{"formula": "tetragonal silver gallium disulfide", "measured": "static permittivity 8.37 (chalcopyrite)", "xc": "DFT (PBEsol)", "static dielectric constant κ": 10}
{"formula": "B1 strontium monoselenide", "measured": "static permittivity 8.5", "xc": "r2SCAN+D3", "static dielectric constant κ": 10}
{"formula": "zinc chromite (ZnCr2O4)", "sg": "Fd-3m", "xc": "PBE+D3", "static dielectric constant κ": 11}
{"formula": "(NH4)6Sb4(SO4)3F12", "sg": "P3", "measured": "static permittivity 7.6 (single crystal, along a, independent of temperature)", "xc": "r2SCAN+rVV10", "static dielectric constant κ": 8}